DFT results

crystal, space group, case, experiment, method, remark, result
Al7P3As4, C2, "+2% biaxial strain in the (001) plane, other dimensions held", -, DFT-PBE, -, average nearest-neighbour interatomic distance 2.444 angstrom; minimum distance from As to its nearest neighbors 2.496 angstrom; maximum distance from As to its first-shell neighbors 2.519 angstrom
ZnSe, P6_3mc, in the unit cell of ZnS, "unstrained ZnSe (wurtzite, P63mc): band gap = 2.8 eV (300 K, direct)", DFT-PBE, -, calculated bandgap 1.88 eV
GeSi3, R3m, under biaxial strain of +0.75% in the (0001) plane, -, Tersoff (force field), -, strain energy 1.487 meV atom⁻¹; mean in-plane stress σ∥ (positive = tensile) 1.524 GPa
demicheleite-(Cl) (BiSCl), Pnma, P = 6 GPa, -, PBE+D3(BJ), -, hole effective mass (harmonic mean over directions) 0.522 mₑ
BAs, -, 2D sheet, -, GLLB-SC, -, calculated direct band gap 1.357 eV
Al2GaSb2As, P3m1, under biaxial strain of +1% in the (10-10) plane, -, DFT-PBE, -, lattice constant c 10.59 angstrom; volumetric mass density 4.334 g/cm³; average nearest-neighbour interatomic distance 2.595 angstrom; minimum distance from Sb to its nearest neighbors 2.659 angstrom; maximum distance from Sb to its first-shell neighbors 2.715 angstrom; out-of-plane strain ε⊥ for the (10-10) orientation -0.622 %
Hg3S2Se, P3m1, -, -, PW91, -, enthalpy of formation -0.16 eV/atom
AlGaInP3, Cm, -, -, DFT-PBEsol, -, calculated direct band gap 1.588 eV
VSc, R-3m, -, -, DFT (LDA), doubtful, density of states at the Fermi level 1.474 states/eV per atom; mean Fermi velocity ⟨vF⟩ 3.281 10⁵ m/s
L10 FePt, P4/mmm, -, volume = 13.70 Å³/atom (diffraction), DFT-PBE, -, volume 14.0 Å³/atom
NbTi2N3, P-3m1, under biaxial strain of +2.4% in the (0001) plane, -, SevenNet-0 (machine-learned potential), -, volume 10.3 Å³/atom
Zn2CdMgS4, Pm, under biaxial strain of +3% in the (001) plane, -, PBEsol+D3(BJ), -, calculated direct band gap 1.524 eV
SnZrGeSi3N8, R3m, "+2.4% [0001] uniaxial strain, lateral dimensions fixed", -, GLLB-SC, -, hole effective mass (harmonic mean over directions) 0.450 mₑ
CuYAs2, P4/nmm, -, -, DFT (LDA), -, "near-Fermi-level density of states (DOS, window half-width ≈ 0.2 eV) 0.260 states/eV per atom"
NbTiGe4, F222, P = 20 GPa, -, DFT (LDA), -, "near-Fermi-level density of states (DOS, window half-width ≈ 0.2 eV) 0.273 states/eV per atom"
Ba3Pb2O7, Fmmm, on the lattice of Ba3Ti2O7, -, DFT (r2SCAN), -, calculated direct band gap 1.976 eV
AlB3N4, Pm, -1% uniaxial strain along [100], -, rev-vdW-DF2, -, a-axis length 4.427 angstrom; b-axis length 2.634 angstrom; lattice constant c 5.217 angstrom; volumetric mass density 3.172 g/cm³; average nearest-neighbour interatomic distance 1.542 angstrom; minimum distance from Al to its nearest neighbors 1.820 angstrom
HgSrAsBr, Pmm2, -, -, PET-MAD-S 1.6 (machine-learned potential), -, enthalpy of formation -1.09 eV/atom
SnZr2GeO8, Cmm2, -, -, DFT-PBEsol, doubtful, enthalpy of formation -2.57 eV/atom
Sn2ZnCdO6, R3, under uniaxial strain of -0.5% in the [11-20] direction, -, DFT (r2SCAN), -, volume 12.2 Å³/atom
Mo6GaAs, Pm-3, -, -, DFT-PBE, doubtful, "near-Fermi-level density of states (DOS, window half-width ≈ 0.2 eV) 0.470 states/eV per atom"
MoW2ZrS8, P-6m2, -, -, PBE+D3(BJ), doubtful, "near-Fermi-level density of states (DOS, window half-width ≈ 0.4 eV) 0.126 states/eV per atom"
SnCoLa2O6, P4/mmm, P = 6 GPa, -, DFT-PBEsol, doubtful, net spin moment 0.05 μB per atom
Cd4S2SeTe, P3m1, -, -, DFT-PBEsol, -, lowest optical phonon frequency at Γ (imaginary shown as negative) 21.17 cm^-1
AlMn2Sb, P2_1, in the unit cell of Mn2AlAs, -, DFT-PBE, -, "near-Fermi-level density of states (DOS, window half-width ≈ 0.2 eV) 0.776 states/eV per atom; spin polarisation in the vicinity of the Fermi level -6.16 %; maximum local spin moment 1.859 μB"
Mg2SnZn2O5, R3m, -, -, PW91, -, volume 13.6 Å³/atom
GaScN2, Pmc2_1, -, -, PET-OMAD-S+D3(BJ) (machine-learned potential), -, enthalpy of formation -1.22 eV/atom
Ni2CoCu, P-6m2, -, -, DFT-PBEsol, -, free-carrier plasma energy in the c direction 6.023 eV; direction-averaged resistivity scaling figure of merit (ρ0λ) 5.835 10⁻¹⁶ Ω m²; ab-plane ρ × λ 5.546 10⁻¹⁶ Ω m²; ρλ along the c-axis 6.514 10⁻¹⁶ Ω m²
hcp Rh, -, -, -, DFT-PBEsol, -, a-axis length 2.688 angstrom; lattice constant c 4.329 angstrom; average Rh-site bond length (12 nearest neighbors) 2.676 angstrom
Al2RhRu, Fm-3m, in the unit cell of RuCoAl2, -, DFT-PBE, -, incompressibility 267 GPa
AlYO3, R-3c, under biaxial strain of +1.5% in the (0001) plane, -, DFT-PBE, without LO-TO splitting, highest phonon wavenumber at q = 0 (without LO–TO splitting) 711 cm^-1
tetragonal TiBaO3, -, -, -, PET-OMat-S (machine-learned potential), -, relative energy vs. the R3m polymorph 3.64 meV atom⁻¹